DFT results

Experimentally, Cs3Sb2Cl9 (P321) has a band gap of 2.96 eV (powder, diffuse reflectance). Within HSE06+D3, alpha-cesium antimony chloride (P321) is found to have a calculated energy gap of 2.87 eV. In the lab, Sn3N4 (Fd-3m) shows a band gap of 1.55 eV (γ, spinel). Within B3LYP, spinel tin nitride is found to have a calculated energy gap of 1.69 eV. In the lab, YbKSiS4 (monoclinic) shows a band gap of 2.34 eV (single crystal). Within r²SCAN0, YbKSiS4 (P21) (r2SCAN-optimized structure) is found to have a calculated energy gap of 3.67 eV. BaLa2In2S7 (Pbam) was studied in rVV10, where its calculated energy gap equals 1.14 eV. Within GGA-PBE, Ag5CsTe3 (P42/mnm) is found to have a calculated energy gap of 0.00 eV. Experimentally, AlN (F-43m) has a band gap of 5.34 eV (zinc blende, indirect). Within BLYP, cubic aluminum nitride (F-43m) is found to have a calculated energy gap of 3.66 eV. Measurements on PtS (P42/mmc) find an optical gap of 0.8 eV (300 K, direct). Within PBE0, PtS (platinum(II) sulfide) (P42/mmc) is found to have a calculated energy gap of 2.38 eV. Ba2Cu3O4Cl2 (I4/mmm) was studied in r²SCAN, where its calculated energy gap equals 0.00 eV. Within r²SCANh, MnGeP2 (I-42d) (on the r2SCAN structure) is found to have a calculated energy gap of 1.77 eV. When In2BaO4 (P21/c) is measured, the band gap is 2.8 eV (monoclinic, powder, diffuse reflectance). Within G0W0@PBE, In2BaO4 (P21/c) (r2SCAN-optimized structure) is found to have a calculated energy gap of 2.80 eV. Measurements on SnCl2 (Pnma) find a band gap of 3.9 eV. Within mTASK, cotunnite-type stannous chloride (Pnma) (structure relaxed with r2SCAN+rVV10) is found to have a calculated energy gap of 4.62 eV. Experiment gives BaZn2As2 (tetragonal ThCr2Si2-type (beta), I4/mmm) a band gap of 0.23 eV (ceramic, four-probe dc conductivity). α-BaZn2As2 (Pnma) (on the r2SCAN structure) was studied in HISS, where its calculated energy gap equals 0.97 eV.